K2Zn(H2P2O7)2·2H2O (P-1): theory against experiment

Volume. Calculations give 11.49 Å³/atom with r²SCAN. Measurements give 11.48 Å³/atom (292 K, diffraction).